Simulation summary

Q: What does SevenNet-0 (machine-learned potential) give for cuprite-structure Ag2O?
A: The atomic volume is 19 Å³/atom.
In the lab, Ag2O (Pn-3m) shows a volume of 17.98 Å³/atom (diffraction).

Q: What does DFT (PBE) give for ordered InGa0.5Al0.5S3 [R3]?
A: The atomic volume is 20 Å³/atom.

Task: estimate the r2SCAN+D3(BJ)+SOC result for W3Nb5Se8S8 [P1].
Answer: atomic volume 20 Å³/atom

Task: estimate the DFT (PBE) result for HfIn6MgO12 [C2].
Answer: atomic volume 15 Å³/atom

Q: What does PET-OMat-S (machine-learned potential) give for R-Nb2O5?
A: The atomic volume is 15 Å³/atom.
In the lab, it shows a volume of 14.64 Å³/atom (diffraction).

Task: estimate the MACE-MPA-0 (machine-learned potential) result for HfSi3O8 [Immm].
Answer: atomic volume 9 Å³/atom

Task: estimate the DFT (PBE) result for NiVSi [F-43m].
Answer: atomic volume 14 Å³/atom

Task: estimate the revPBE+D3(BJ) result for ordered Sb2Se0.5Te2.5 [P-1].
Answer: atomic volume 30 Å³/atom

Task: estimate the DFT (PBEsol) result for Ag3Mg [I4/mmm].
Answer: atomic volume 17 Å³/atom
When Ag3Mg (Pm-3m) is measured, the volume is 17.34 Å³/atom (diffraction).

Q: What does WC give for MgHgSi2S6 [R3]?
A: The atomic volume is 19 Å³/atom.

Q: What does WC give for WTaN2 [Pmm2]?
A: The atomic volume is 10 Å³/atom.

Task: estimate the DFT (PBEsol) result for ordered Ba0.5Sr0.5HfO3 [P4/mmm].
Answer: atomic volume 14 Å³/atom

Task: estimate the PET-MAD-S 1.6 (machine-learned potential) result for AlGa5Sb5P [Cm].
Answer: atomic volume 27 Å³/atom

Task: estimate the LDA+U result for CrWO6 [Pmm2] (remark: doubtful).
Answer: atomic volume 13 Å³/atom

Q: What does DFT (PBEsol) give for HgSrBaAs2 [P3m1]?
A: The atomic volume is 30 Å³/atom.

Q: What does rev-vdW-DF2 give for Ga2AsBr [Pmn21]?
A: The atomic volume is 29 Å³/atom.